formula; symmetry; case; theory; remark; result; lab value
VCs2OF5; I4mm; gap: HSE06; the Bethe-Salpeter equation (on r²SCAN's bands, from HSE06's gap); -; optical gap (first bright exciton, based on the HSE06 fundamental gap) 2.75 eV; -
Al2Pt2Ba; I4/mmm; wavelength: 633, thickness: 10; PBEsol; -; "volume-normalized absorption cross-section of a small spherical particle in water, averaged over λ = 400–700 nm 27.0 μm² per μm³; volume-normalized absorption cross-section of a small spherical particle in water, averaged over λ = 700–1350 nm 4.2 μm² per μm³; mean interband contribution to Im ε between 800 and 2500 nm 36.9"; -
PbPdLi2; F-43m; -; linear response in PBEsol; -; λe-ph 0.47; -
CdBa; Pm-3m; -; isotropic Eliashberg theory in r²SCAN; -; isotropic Eliashberg Tc (r2SCAN) 0.3 K; -
Ga2Pd3Ba; P6/mmm; -; r2SCAN; -; cell volume per atom 19.3 Å^3/atom; -
K3B6O10Cl; R3m; -; r2SCAN; -; heat of formation -2.56 eV per atom; -
NbScN2; P63/mmc; -; r²SCAN+rVV10; -; "ρ_calc 6.41 g cm⁻³; signed distance to the hull of all other phases (positive above) -111 meV per atom; cohesive energy (E_coh) 7.10 eV per atom"; -
HfSrN2; P4/nmm; -; r2SCAN; -; "ρ_calc 7.33 g cm⁻³; signed distance to the hull of all other phases (positive above) -93 meV per atom; cohesive energy (E_coh) 6.05 eV per atom"; -
Na2TiSe3; C2/c; -; r²SCAN+rVV10; -; "ρ_calc 3.74 g cm⁻³; cohesive energy (E_coh) 3.85 eV per atom"; -
AlHgCuBr6; P1; -; r²SCAN+D4; -; "ρ_calc 4.70 g cm⁻³; signed distance to the hull of all other phases (positive above) 35 meV per atom"; -
K2PdBr6; I4/m; -; r²SCAN+rVV10; -; "wavenumber of the softest optical phonon 36 1/cm; highest zone-centre vibrational frequency including the LO shift 261 1/cm; total bandwidth of hyperbolic dispersion 30 1/cm; lowest polar transverse optical phonon frequency ωTO 78 1/cm"; -
CeP2O7; R-3; nonmagnetic calculation; r2SCAN; -; "ρ_calc 2.92 g cm⁻³; cohesive energy (E_coh) 5.84 eV per atom"; -
Sn6PdCs2; P-62m; -; r²SCAN+rVV10; -; theoretical E_gap 0.00 eV; -
AuYSiH; P-3m1; -; r2SCAN; -; heat of formation -0.70 eV per atom; -
NOF3; Cc; -; HSE06; -; theoretical E_gap 7.63 eV; -
Zn4ScLi; Pmmm; -; r²SCAN+rVV10; -; cell volume per atom 15.9 Å^3/atom; -
ZnMgBa2S4; Cm; -; r²SCAN+rVV10; -; "ρ_calc 4.05 g cm⁻³; signed distance to the hull of all other phases (positive above) 38 meV per atom"; -
RbSCN; Cm; -; r²SCAN+rVV10; -; heat of formation -0.52 eV per atom; RbSCN (Pbcm): formation enthalpy = -226 kJ/mol (298 K)
Tl5Se4; P-3m1; -; r2SCAN; -; heat of formation -0.37 eV per atom; -
Cu2BaP4; Fddd; -; r²SCAN+rVV10; -; "principal component of the electric field gradient at the copper nucleus 1.56 10²¹ V/m²; ηQ(Cu) 0.52; ⁶³Cu nuclear quadrupole resonance frequency 4.32 MHz; magnitude of the electric quadrupole coupling constant of the ⁶³Cu nucleus 8.29 MHz"; -
Al4Ga2O9; C2/c; -; HSE06; -; theoretical minimum vertical gap between the valence and conduction bands 6.59 eV; -
GaCu2Sr; R-3m; -; r²SCAN+rVV10; -; "ρ_calc 5.78 g cm⁻³; signed distance to the hull of all other phases (positive above) -10 meV per atom; cohesive energy (E_coh) 3.58 eV per atom; Fermi-level density of states 0.45 per eV per atom"; -
Ba2SrN3H3; I4mm; -; r2SCAN; -; heat of formation -0.74 eV per atom; -
AuAgCs3I5; Cc; -; r2SCAN; -; magnetization M 0.00 μB/atom; -
NiScP8; P-31c; -; a learned potential, on a structure that the potential relaxed and DFT didn't; -; "mean atomic volume of the structure optimised with a machine-learned potential and not with DFT 16.13 Å^3/atom; formation energy from a machine-learning potential on its own relaxed structure without DFT relaxation -0.447 eV per atom; energy relative to competing phases from a machine-learning potential, on a geometry optimized with the potential but not with DFT 11 meV per atom"; -
Pr2O3; P-4m2; -; HSE06; 4f levels left out; theoretical E_gap 2.99 eV; Pr2O3 (P-3m1): band gap = 3.5 eV (optical spectra)
Al2Pt2K; I4/mmm; -; r²SCAN+rVV10; -; magnetization M 0.00 μB/atom; -
Au3InBi2; P3m1; -; r2SCAN; -; cell volume per atom 25.1 Å^3/atom; -
full-Heusler SnHfPd2; -; -; r2SCAN; -; "ρ_calc 12.00 g cm⁻³; signed distance to the hull of all other phases (positive above) 59 meV per atom; cohesive energy (E_coh) 5.16 eV per atom; Fermi-level density of states 0.38 per eV per atom"; -
RbB2F7; P21; -; r²SCAN+rVV10; without LO-TO splitting; top zone-centre optical mode 1311 1/cm; -
V3Sc2K3O12; Ia-3d; -; PBEsol, of the electrons alone, at long wavelengths; -; "refractive index 2.020; n_max − n_min 0.000"; -
CoSr2SbO6; P-1; -; r²SCAN+U; -; "ρ_calc 6.06 g cm⁻³; signed distance to the hull of all other phases (positive above) 5 meV per atom"; -